Simulation summary

Compound & Space group & System & Theory & Remark & Computed band gap [eV] & experimental value \\
\hline
ScOBr & C2/m & - & DD-r²SCANH & - & 5.8 & - \\
UCoAl & No. 189 & - & DFT-r2SCAN & - & 0.0 & band gap = 0 eV (a metal, no gap) \\
cotunnite HfO2 & - & (001) biaxial strain, ε_∥ = +3%, ε_⊥ = 0 & mTASK & - & 4.9 & unstrained HfO2 (phase not stated): band gap = 5.68 eV (approximate value) \\
CsNaPo & P4/nmm & - & r²SCAN+SOC & - & 1.3 & - \\
NaHSe & No. 11 & strained +1.5% in shear between [001] and [010] & GLLB-SC & - & 5.0 & - \\
Nb6AlSnC2 & Fm-3m & - & DFT-PBEsol & - & 0.0 & - \\
Tc3Si2Te6 & No. 163 & - & HSEsol & doubtful: a missing or small moment may come from starting with too little spin, or none & 0.0 & - \\
ScZrSnN & P-6m2 & - & DFT-HSE06 & - & 0.0 & - \\
TiSTe & Aem2 & - & DFT (LDA) & - & 0.0 & - \\
SrFeSb2O6 & No. 146 & at the lattice parameters of CaFeSb2O6 & HSE12s & - & 2.0 & - \\
Sc3BN4 & No. 44 & - & DFT-HSE06 & - & 2.9 & - \\
CH3N3O2Se & P-1 & at 2 GPa & rVV10 & - & 2.9 & - \\
PbSnHg2Se4 & No. 160 & - & DFT (LDA) & - & 0.0 & - \\
PbZn3SSe3 & No. 156 & at the lattice parameters of PbCd3SSe3 & DFT-HSE06 & - & 1.7 & - \\
CaInF6 & Fm-3m & +1.5% biaxial strain in the (001) plane & DFT-r2SCAN & - & 0.0 & - \\
Ni7Co & No. 166 & at the lattice parameters of Fe7Co & DFT-HSE06 & - & 0.0 & - \\